DFT results

Ti3Nb2Al2C3 (R3m) by DFT (PBEsol) → density of states within about 0.4 eV of the Fermi level 0.347 states/eV per atom
NaFeP (P4/nmm) by r2SCAN-L → density of states within about 0.2 eV of the Fermi level 0.391 states/eV per atom
Pd6AlSn2 (P-62m), Zn_Sn defect, 25% Zn substitution by r2SCAN meta-GGA → density of states within about 0.4 eV of the Fermi level 0.359 states/eV per atom
BaCuSF (barium copper sulfur fluoride), (100) slab, approx. thickness 8 Å, H instead of the outermost F by HSE06 hybrid DFT → ionization potential 4.3 eV
L12 Pt3Sn (Pm-3m), W_Sn defect, site fraction 1/8 by r2SCAN meta-GGA → lattice constant a 4.017 Å, mean distance from the doped site to its 12 nearest neighbours 2.763 Å, change in volume per atom -0.598 %
TiW2AlC2 (P63/mmc), Ga_Al defect, site fraction 1/8 by r2SCAN meta-GGA → density of states within about 0.4 eV of the Fermi level 0.409 states/eV per atom
ScSe (scandium monoselenide) (P63/mmc) by HSE12s → density of states within about 0.4 eV of the Fermi level 0.376 states/eV per atom
SrIrSi2Ge (Fmm2) by PET-MAD-S 1.6 (machine-learned potential) → volume 19 Å³ per atom
AgCrTe2 (11-20) surface (R-3m), 7.9-Å-thick slab by MGGAC → net moment 0.8 μB per atom
WB (tungsten monoboride) (C2/c), S_B defect, site fraction 1/14 by HSE06 hybrid DFT → substitution energy 4.5 eV
TiMo2NbSe8 (Pmm2) by r2SCAN+rVV10 → lattice constant a 3.383 Å, lattice constant b 12.88 Å, lattice constant c 5.897 Å, density 6.233 g/cm³, mean distance to the nearest neighbour 2.543 Å, mean distance from Se to its 3 nearest neighbours 2.559 Å
Pd8Zn2Sb (C2/m), (110) surface, 7.7 Å film by vdW-DF-cx (remark: doubtful: it includes the strain energy of another functional's geometry) → surface energy 1.9 J/m²
Cs2ZnCl4F (P4/mmm) by SevenNet-l3i5 (machine-learned potential) (remark: doubtful: the cell and its end members may not have kept one structure) → energy of mixing from Cs2ZnF5 and Cs2ZnCl5 in the P4/mmm structure -6.672 meV/atom
NiTaO4 (I41md), (110) surface, 4.6 Å film by r2SCAN+rVV10 → largest spin moment on one atom 0.918 μB
PbGeSi14C4 (P1) by MS1 (remark: doubtful: it includes the strain energy of another functional's geometry) → energy of mixing from GeSi7C2 and PbSi7C2 in the Cm structure 0.446 meV/atom
Mo2Se3Te (Pm), 2D form, layer count 1 by rMS-RPBEl (remark: doubtful: the gap is so narrow that the bands may be crossed or inverted) → calculated smallest direct gap 0.297 eV [measured: Mo2Se3Te (alloy, P63/mmc): optical gap 1.42 eV (1 layer, photoluminescence peak)]
FeAl6 (Cmcm), Sc substituting for Al (site 2 of 3), 1 in 24 by HSEsol → density of states within about 0.4 eV of the Fermi level 0.245 states/eV per atom
ScAuGa (P31m), Li_Au defect (next to 6 Ga and 3 Sc), site fraction 1/9 by r2SCAN meta-GGA → lattice constant a 7.374 Å, lattice constant c 3.436 Å, mean distance from the doped site to its 9 nearest neighbours 2.707 Å, change in volume per atom -1.186 %
Sc6As2Te3Se (P-1), P substituting for Te (site 1 of 2), 1 in 9 by BEEF-vdW (remark: doubtful: it includes the strain energy of another functional's geometry) → substitution energy -0.8 eV
BaZn2AlGe (I4mm) by MACE-MPA-0 (machine-learned potential) → elastic constant C44 39.17 GPa, Poisson's ratio (Hill average) 0.247, longitudinal speed of sound in a polycrystal 4.055 km/s, transverse speed of sound in a polycrystal 2.351 km/s, elastic Debye temperature 274.9 K
TaNbMo6 (P4/mmm), Cr_Nb defect, site fraction 1/4 by r2SCAN+rVV10 → density of states within about 0.4 eV of the Fermi level 0.480 states/eV per atom
MgLaNi2Si2 (P-3m1), neutral Mg_La defect, 24-atom supercell by HSE06 hybrid DFT → density of states within about 0.4 eV of the Fermi level 0.415 states/eV per atom
ScSbTe (100) surface (I4/mmm), 10.3-Å-thick slab by r2SCAN meta-GGA → surface energy 0.7 J/m²
HfTiV3Mo2 (C2/m) by PET-MAD-S 1.6 (machine-learned potential) → shear modulus (Hill average) 30.33 GPa, Young's modulus (Hill average) 85.31 GPa, highest zone-centre vibration of the computed cell 255.9 cm⁻¹, energy of mixing from Ti2V3Mo2 and Hf2V3Mo2 in the R-3m structure 5.801 meV/atom, Poisson's ratio (Hill average) 0.406, longitudinal speed of sound in a polycrystal 4.713 km/s
TaNb3N4 (Amm2), neutral N vacancy (next to 4 Nb and 2 Ta), 24-atom cell, from the pure elements by LAK (remark: doubtful: it includes the strain energy of another functional's geometry) → defect formation energy 4.5 eV
MgHgS2 (R-3m) by PET-OMat-S+D3(BJ) (machine-learned potential) → lowest optical phonon at the zone centre (negative if imaginary) 73.38 cm⁻¹
Sn3Ge6Si (Cm), Al substituting for Ge (site 2 of 6), 1 in 18 by r2SCAN meta-GGA → density of states within about 0.4 eV of the Fermi level 0.148 states/eV per atom
SrBiAsO5 (P-1), neutral Sr vacancy, 32-atom cell by HSE06 hybrid DFT → mean outward shift of the defect site's first shell of neighbours 0.173 Å, largest shift of a host atom 0.535 Å
Sb4SiSe2S6 (R3m) by r2SCAN meta-GGA (remark: doubtful) → mean electron mass 0.31 electron masses
LiCd2AlSe4 (I-4), neutral Li_Cd defect (site 2 of 2), supercell size: 40 atoms, reference: pure elements by DFT (PBEsol) → defect formation energy 0.3 eV
Si5CGe4 (P1), Sb_Ge defect (site 4 of 4), site fraction 1/12 by rSCAN → density of states within about 0.4 eV of the Fermi level 0.091 states/eV per atom
BaCu2Al3 (Cmcm) by MS-PBEl → density of states within about 0.4 eV of the Fermi level 0.273 states/eV per atom